Ba2HfSnO6 in P4/mmm by DFT-HSE06 -> V/N 14.3 Å³/atom
WO3 in P21/c by DFT-r2SCAN -> V/N 13.3 Å³/atom [expt.: WO3 (P4/nmm): volume = 13.83 Å³/atom (diffraction)]
layered lithium niobite by DFT-HSE06 -> V/N 9.4 Å³/atom [expt.: volume = 9.66 Å³/atom (diffraction)]
AuGaSn in P4/nmm by DFT-r2SCAN -> V/N 22.0 Å³/atom
lithium metaaluminate in P6₃mc by DFT-PBE -> V/N 8.3 Å³/atom [expt.: LiAlO2 (P41212): volume = 10.52 Å³/atom (diffraction)]
Fe(SeO₄)F in C2/c by DFT-r2SCAN -> V/N 12.8 Å³/atom
LuAlSe₃ in P2₁/m by r²SCAN+rVV10 -> V/N 27.2 Å³/atom
KSbF6 in R-3m by DFT-r2SCAN -> V/N 15.4 Å³/atom